Computed values

r²SCAN gives Al8Fe2La [#55] a formation energy of -0.35 eV per atom. r²SCAN predicts that AlV2 [#69] (remark: the magnetic order is undecided) has a net magnetic moment of 0.00 μB per atom. GGA-PBEsol gives Ba4KO5 [#71] (wavelength: 633, thickness: 10) a redness a* of -2, a yellowness b* of -9, a chroma C* of 10, a share of sunlight that a flat surface absorbs of 76 %, a transmittance of daylight through a film 10 nm thick of 98 % and a width of the hyperbolic range of photon energy of 0.42 eV. AMSET without the carriers' screening of phonons (r2SCAN's bands fitted to HSE06's, with spin-orbit coupling) predicts that sulvanite-type copper vanadium telluride [#215] has a mobility of electrons at 600 K by AMSET of 33 cm²/(V s), a peak power factor with electrons at 600 K by AMSET of 56.0 μW/(cm K²), a Seebeck coefficient with 10¹⁹ electrons per cm³ at 600 K by AMSET of -530 μV/K, a peak figure of merit with electrons at 600 K for an assumed lattice of 1.56, a mobility of electrons at 600 K by AMSET along the second-best axis of 33 cm²/(V s) and a rate at which polar phonons scatter electrons in the pure crystal at 600 K of 35.5 per ps. r2SCAN+rVV10 gives Co3Y2 [#64] a largest atomic moment of 1.80 μB, a magnetisation of 0.00 T, a size of the spin polarisation at Fermi level of 0.00 % and a lead of parallel spins over the best other order of -17 meV per magnetic atom. r²SCAN gives CoTiZr [#62] a net magnetic moment of 0.00 μB per atom. r²SCAN predicts that AlCaPdSi2 [#119] has a product of λ and the phonons' mean square energy in r2SCAN, with any correction for spin-orbit coupling of 185 meV², a logarithmic mean energy of the phonons that couple in r2SCAN, with any correction for spin-orbit coupling of 17.0 meV and a depairing current density without defects of 0.00 MA/cm². a model fitted to full electron-phonon transport (PBEsol, on bands fitted to HSE06's) predicts that AlCdCuS3 [#8] has a peak power factor with electrons of 5.8 μW/(cm K²). DD-r2SCANH with spin-orbit coupling gives Ba3Lu2O6 [#64] an excess of the least direct gap over the band gap by DD-r2SCANH of 0.00 eV. r²SCAN predicts that the Ge2O6Ti (110) surface [#136] has an ionization potential of 8.05 eV. r2SCAN+rVV10 predicts that RaTaSe3 [P63/mmc] has a net magnetic moment of 0.00 μB per atom. r2SCAN+rVV10 predicts that galaxite (manganese aluminate) has a density of 4.20 g/cm³, an energy above competing phases of -23 meV/atom and a cohesive energy of 6.17 eV/atom. When it is measured, the density is 4.03 g/cm³ (galaxite, given as specific gravity). Meep, on r2SCAN+U with the gap of HSE06 predicts that Ca2O3V [#164] has a wire-grid extinction ratio at 193 nm of 10.3 dB and a wire-grid transmittance at 193 nm of 52 %. r²SCAN predicts that Fe5Al2Si [I4/mmm] has a density of 6.33 g/cm³, an energy above competing phases of 85 meV/atom, a cohesive energy of 4.56 eV/atom and a states at Fermi level of 0.50 per eV per atom. r2SCAN+rVV10 predicts that CaSn4Te5 [#71] (temperature: 300) has a lattice thermal conductivity in its best direction at 300 K by the Boltzmann equation in r2SCAN of 1.86 W/(m K), a mean lattice thermal conductivity with one isotope of each element at 300 K by the Boltzmann equation in r2SCAN of 1.28 W/(m K), a share of the heat-carrying phonons' scattering that is by four-phonon collisions at 300 K by the Boltzmann equation in r2SCAN of 27.9 %, a free path beyond which half of the heat is carried at 300 K by the Boltzmann equation in r2SCAN of 3.1 nm, a lattice thermal conductivity along a at 300 K by the Boltzmann equation in r2SCAN of 1.09 W/(m K) and a lattice thermal conductivity along b at 300 K by the Boltzmann equation in r2SCAN of 1.86 W/(m K). r²SCAN gives CN3Zr4 [#166] a calculated band gap of 0.00 eV. r2SCANh gives Au(NO2)(NO3)4 [P21/c] (remark: without LO-TO splitting) a highest zone-center phonon frequency of 2473 cm⁻¹. HSE predicts that indium tungstate [#60] has a calculated least direct gap of 6.18 eV. r²SCAN gives the (110) surface of Cu2Al [I4/mmm] a surface energy of 1.28 J/m². r²SCAN gives the Fe8TaZr3 (10-17) surface [#160] a surface energy of 2.53 J/m². Boltzmann equation in PET-OMAD, on a structure that the potential relaxed and DFT didn't predicts that tin monosulfide [#62] (temperature: 300) has a share of the lattice thermal conductivity that is tunnelling between modes at 300 K by the Boltzmann equation in a learned potential of 8.58 %, a share of the heat-carrying phonons' scattering that is by four-phonon collisions at 300 K by the Boltzmann equation in a learned potential of 10.6 %, a free path beyond which half of the heat is carried at 300 K by the Boltzmann equation in a learned potential of 5.9 nm, a lattice thermal conductivity along a at 300 K by the Boltzmann equation in a learned potential of 1.07 W/(m K), a lattice thermal conductivity along b at 300 K by the Boltzmann equation in a learned potential of 2.35 W/(m K) and a lattice thermal conductivity along c at 300 K by the Boltzmann equation in a learned potential of 1.83 W/(m K). In the lab, it shows a thermal conductivity of 2.42 W/(m K) (single crystal, 300 K, light flash and DSC) and a thermal conductivity of 1.23 W/(m K) (polycrystal, 295 K, less the electrons' part, laser flash). Boltzmann equation in r2SCAN+U, with Mo's mass set to 27 gives MgMo2O4 [#227] (temperature: 300, grain: 50, mass of: Mo, mass: 27.0) (remark: without scattering by spins) a mean lattice thermal conductivity at 300 K by the Boltzmann equation in r2SCAN+U, with one element's mass changed of 40.00 W/(m K), a lattice thermal conductivity in its best direction at 300 K by the Boltzmann equation in r2SCAN+U, with one element's mass changed of 40.00 W/(m K), a lattice thermal conductivity in its worst direction at 300 K by the Boltzmann equation in r2SCAN+U, with one element's mass changed of 40.00 W/(m K), a ratio of the best direction's lattice thermal conductivity to the worst's at 300 K by the Boltzmann equation in r2SCAN+U, with one element's mass changed of 1.00, a mean lattice thermal conductivity with one isotope of each element at 300 K by the Boltzmann equation in r2SCAN+U, with one element's mass changed of 41.72 W/(m K) and a lattice thermal conductivity along a at 300 K by the Boltzmann equation in r2SCAN+U, with one element's mass changed of 40.00 W/(m K). r2SCAN+U predicts that Fe3Li4Mn3O16Sb2 [#1] has a formation energy of -1.95 eV per atom. DD-RSH-CAM with spin-orbit coupling gives AgAlMg2Te4 [#121] a calculated band gap of 2.95 eV.